Crystal, Symmetry, Case, Functional, Remark, Result, experiment
ordered Sc0.25In0.5Ga0.25N, C2/m, +3% biaxial strain in the (010) plane, DFT-r2SCAN, -, energy difference ΔE with respect to the unstrained lattice 24.74 meV/atom; mean in-plane stress σ_∥ (positive = tensile) 10.84 GPa, -
PtTe5, P2/m, +2.25% shear strain between [010] and [100], DFT-r2SCAN, -, lowest optical-branch frequency at the BZ center (negative for an imaginary mode) 36.97 cm-1, -
ordered Mg0.5Zn0.5S0.75Se0.25, Pm, -1.6% uniaxial strain along [010], r²SCAN-L, -, average volume per atom 22 Å3/atom, -
ZrAl2Ga, P4/mmm, -, DFT-r2SCAN, -, "mean density of states in a window of roughly ±0.2 eV centred on E_F 0.429 states/eV per atom; ⟨v_F⟩ 7.571 10⁵ m/s; direction-averaged ω_p 6.926 eV; ħω_p,ab 6.851 eV; bare c-axis plasma frequency ω_p,c 7.074 eV; orientationally averaged ρλ figure of merit 9.472 10⁻¹⁶ Ω m²", -
InGaN2, R-3m, at 3 GPa, DFT-HSE06, -, theoretical direct band gap 1.927 eV, "In0.5Ga0.5N (alloy, wurtzite, P63mc): band gap 1.75 eV (film, 295 K, optical absorption)"
Ca4ZnO5, I4, -, DD-r²SCANH, -, theoretical direct band gap 6.191 eV, -
Z phase (NbCrN), -, +1.5% shear strain between [100] and [001], DFT-PBEsol, without LO-TO splitting, highest-frequency Γ mode without LO–TO splitting 583 cm-1, -
Y4HfRu, P4/mmm, -, DFT-PBEsol, -, average volume per atom 26 Å3/atom, -
RbKPdBr2Cl2, P2/m, -, DFT-HSE06, -, ΔE_f -1.5 eV/atom, -
WCr2, Fd-3m, -, DFT (LDA), -, lowest optical-branch frequency at the BZ center (negative for an imaginary mode) 96.72 cm-1, -
TiV3C2, P3m1, -, DFT-r2SCAN, -, "bulk resistivity × MFP, c direction 14.37 10⁻¹⁶ Ω m²", -
SnMoS4, Cm, -, rVV10, -, lowest optical-branch frequency at the BZ center (negative for an imaginary mode) 55.42 cm-1, -
CaCu, Cmcm, -, DFT-PBEsol, -, mean density of states in a window of roughly ±0.2 eV centred on E_F 0.538 states/eV per atom; ⟨v_F⟩ 5.402 10⁵ m/s; direction-averaged ω_p 4.865 eV; orientationally averaged ρλ figure of merit 13.47 10⁻¹⁶ Ω m², -
ordered Hf0.5Zr0.5Mn2, F-43m, +0.5% uniaxial strain along [110], DFT-PBEsol, -, lowest optical-branch frequency at the BZ center (negative for an imaginary mode) 131.9 cm-1, -
BaO3, Aea2, at 7.5 GPa, HLE16, -, theoretical E_gap 3.5 eV, -
HoCo3B2, P6/mmm, -, PBEsol+SOC, -, largest on-site spin moment 3.589 Bohr magnetons, "HoCo3B2 (phase not stated): ordered moment 5.08 μB (for Ho, 4.5 K, neutron diffraction)"